Simulation summary

Task: estimate the DFT-r2SCAN result for Ta3NbMn2In2 [I4/mmm].
Answer: volume 17.0 Å^3/atom

Task: estimate the r2SCAN+D3(BJ) result for HfS6Sn2 [C2/m].
Answer: volume 22.9 Å^3/atom

Task: estimate the DFT-r2SCAN result for Cr4MnTi3 [Im-3m].
Answer: volume 12.8 Å^3/atom

Task: estimate the MEAM (force field) result for MnNi2 [I4_1/amd].
Answer: volume 11.4 Å^3/atom

Task: estimate the PET-OMat-S (machine-learned potential) result for ScAlGe [I4/mmm].
Answer: volume 18.2 Å^3/atom

Q: What does DFT-r2SCAN give for AlAsGa3N2P [Pm]?
A: The volume is 15.7 Å^3/atom.

Q: What does DFT-PBEsol give for cotunnite-type ZrO2 [Pnma]?
A: The volume is 10.0 Å^3/atom.
Experimentally, ZrO2 (P21/c) has a volume of 11.70 Å³/atom (diffraction).

Q: What does r2SCAN+D3(BJ) give for PtSe8Sn2Ta [Pm]?
A: The volume is 24.8 Å^3/atom.

Q: What does optPBE-vdW give for Hf2Nb3Sn4TaZr2 [C2]?
A: The volume is 21.4 Å^3/atom.

Task: estimate the PET-OMat-S (machine-learned potential) result for AsBaBiMg2 [Cm].
Answer: volume 31.3 Å^3/atom

Q: What does DFT-HSE06 give for Al6HfNb5Pd4 [Amm2]?
A: The volume is 16.9 Å^3/atom.

Q: What does DFT-r2SCAN give for CuEuGa2 [Cmcm]?
A: The volume is 19.6 Å^3/atom.